First-principles data

Zn3SbI3 in Pm by SG4 -> cell volume per atom 33 Å³ per atom
rhombohedral CsKIn2F6 in R3, +2.4% biaxial strain in the (10-10) plane by CHGNet 0.3.0+D3(BJ) (machine-learned potential) -> cell volume per atom 20 Å³ per atom
HfIr5Al4 in P4/mmm, +2.25% uniaxial strain along [001] by DFT-PBEsol -> cell volume per atom 14 Å³ per atom
anti-CdI2-type dititanium monoxide in P-3m1, -0.5% uniaxial strain along [0001] by GFN1-xTB (tight binding) -> cell volume per atom 13 Å³ per atom
YWN3 in C2/c, at 2.5 GPa by DFT-r2SCAN -> cell volume per atom 15 Å³ per atom
LaPdAuSn2 in P4/nmm by DFT-r2SCAN -> cell volume per atom 23 Å³ per atom
tetragonal Ta2AuAl in I4/mmm by DFT-r2SCAN -> cell volume per atom 17 Å³ per atom
CaK2Se2 in P-3m1 by PET-OMat-S (machine-learned potential) -> cell volume per atom 33 Å³ per atom
ZnHgSSe in P3m1, -4.5% biaxial strain in the (10-10) plane by DFT-r2SCAN -> cell volume per atom 23 Å³ per atom
monoclinic Ru2CuAl6 in C2/c, -1.5% uniaxial strain along [010] by DFT-HSE06 (remark: doubtful: the cells may differ in a second way, such as a distortion that only some of them made, so their differences needn't come from the stated change) -> cell volume per atom 16 Å³ per atom
orthorhombic Ta5Ga6 in Cmmm, at 20 GPa by DFT-PBEsol -> cell volume per atom 15 Å³ per atom
triclinic C4H6N4O3Se2 in P-1, -1.6% biaxial strain in the (100) plane by rVV10 -> cell volume per atom 11 Å³ per atom
monoclinic Zr2OsSi2 in C2/m by DFT-PBEsol -> cell volume per atom 17 Å³ per atom
orthorhombic ordered Sn0.75Ge0.25Te in Fmmm by DFT-PBEsol -> cell volume per atom 30 Å³ per atom
rhombohedral HfW3C2N2 in R-3m by PET-OMat-S (machine-learned potential) -> cell volume per atom 11 Å³ per atom
trigonal TeBiCl in P3m1 by MACE-MPA-0+D3(BJ) (machine-learned potential) -> cell volume per atom 33 Å³ per atom
Ru3Te4 in R-3m by rev-vdW-DF2 -> cell volume per atom 23 Å³ per atom
rock salt lanthanum monophosphide by DFT-HSE06 -> cell volume per atom 28 Å³ per atom; vs experimental value: volume 27.34 Å³/atom (diffraction)
orthorhombic CFN in Pmmn by r2SCAN+D3(BJ) -> cell volume per atom 16 Å³ per atom
Sc4RuAg3 in P4/mmm by r2SCAN-L -> cell volume per atom 19 Å³ per atom
monoclinic CuCoSb2O7 in C2, at 8 GPa by DFT-PBEsol (remark: doubtful) -> cell volume per atom 11 Å³ per atom
hexagonal Cs2NaBi in P6_3/mmc by DFT-r2SCAN -> cell volume per atom 48 Å³ per atom
trigonal TiCuB in P-3m1, +1.5% biaxial strain in the (0001) plane by DFT-r2SCAN -> cell volume per atom 12 Å³ per atom
K3SbO4 in P-43n, -1.5% biaxial strain in the (001) plane by DFT-HSE06 -> cell volume per atom 20 Å³ per atom